- CuTe2Cl, sheet: DFT-PBEsol E_vac − E_VBM 5.1 eV
- AlGaAsP (space group Pmm2), (010)-plane biaxial strain: +1.2%: PBE+D3(BJ) hole eff. mass (directional harmonic avg.) 0.220 m_0
- Cd3HgZn2S6 (space group Cm): DFT-PBE volume per atom 24 Å3/atom
- CdHgZnS3 (space group P3m1): PBE+D3(BJ) average electron effective mass 0.08 m_0
- InSbSeTe2, sheet: DFT-PBE (remark: doubtful) CBM depth below vacuum 4.8 eV
- LiV2O4 (space group Fd-3m), started as Fd-3m: DFT-PBEsol (remark: doubtful: it includes the strain energy of another functional's geometry) relative energy vs. the P21/m polymorph -47.21 meV/atom
- Ca2ScVO6 (space group I4/m), -1% biaxial strain in the (001) plane: DFT-PBE strain energy 2.078 meV/atom, average in-plane stress (tensile positive) -2.731 GPa
- Au3Cu3Sn2 (space group P-6m2), (0001)-plane biaxial strain: +2%: DFT-r2SCAN volume per atom 17 Å3/atom
- GeC (space group P63/mmc), at 1.5 GPa: DFT (LDA) calculated bandgap energy 0.0 eV
- Ag4PdCuSn2 (space group Pm), -0.75% biaxial strain in the (001) plane: DFT-PBEsol maximum distance from Sn to its first-shell neighbors 3.005 Å, strain component in the direction normal to (001) 0.989 %
- In6AlP7 (space group I-4m2), +1.5% biaxial strain in the (001) plane: DFT (LDA) strain component in the direction normal to (001) -1.724 %
- BiAsN2F2 (space group C2/c): PBE0@PBE (remark: doubtful: the k-points may have missed a band edge, or a crossing of bands) calculated bandgap energy 3.9 eV
- Sc5InN6 (space group C2/m), (001)-plane biaxial strain: +3%: DFT-PBEsol maximum distance from Sc to its first-shell neighbors 2.339 Å, strain component in the direction normal to (001) -1.792 %
- triphylite (lithium iron phosphate): rev-vdW-DF2 (remark: not the ground state) total magnetic moment per atom 0.6 Bohr magnetons per atom [expt.: saturation moment per atom 0.6286 μB (orthorhombic olivine, single crystal, in a saturating field, 5 K, pulsed-field magnetization)]
- Sr2TiPbO6 (space group P4/mmm): DFT (LDA) (remark: doubtful: the gap is so narrow that the bands may be crossed or inverted) calculated bandgap energy 0.1 eV
- Li3AgO3 (space group P42/mnm): DFT-HSE06 calculated bandgap energy 2.8 eV
- MgGeN2 (magnesium germanium nitride) (space group R3m), (0001)-plane biaxial strain: -1%: PET-OMAD-S (machine-learned potential) strain energy 2.318 meV/atom, average in-plane stress (tensile positive) -3.239 GPa
- L12 Pd3Sn, uniaxial strain ε = -0.5% along [111]: MACE-MPA-0+D3(BJ) (machine-learned potential) volume per atom 16 Å3/atom [expt.: unstrained Pd3Sn (Pm-3m): volume 15.71 Å³/atom (diffraction)]
- CdZn2Se3 (space group P63mc): PET-OMat-S (machine-learned potential) elastic modulus C44 19.24 GPa
- Ge3SiO8 (space group R-3): DFT-HSE06 calculated bandgap energy 3.6 eV
- AuSn8Sb (space group C222), +4.5% biaxial strain in the (100) plane: DFT-PBE average in-plane stress (tensile positive) 2.243 GPa
- Ta2NbMo2C5 (space group I4/mmm), (001)-plane biaxial strain: -2%: DFT-PBE strain component in the direction normal to (001) 0.827 %
- W2CuPt (space group Pmm2): DFT (LDA) calculated bandgap energy 0.0 eV
- MgHg4O5 (space group R3m): SevenNet-l3i5+D3(BJ) (machine-learned potential) E_form -0.7 eV/atom